Computed values

Calculations on orthorhombic CoMnNbPt (#47) with r2SCAN (remark: doubtful) yield an elastic Debye temperature θD of 388.4 K.
Calculations on Cs3Ag2I (P4/mmm) with r2SCAN yield an elastic Debye temperature θD of 109.7 K.
Calculations on C54 Al2Ru with HSE06 yield an elastic Debye temperature θD of 606.0 K. In the lab, Al2Ru (Fddd) shows a Debye temperature of 520 K (orthorhombic TiSi2 type, ceramic, from elastic constants, ultrasonic pulse echo).
Calculations on tetragonal Cd3MgTe4 (#115) with r2SCAN yield an elastic Debye temperature θD of 168.0 K.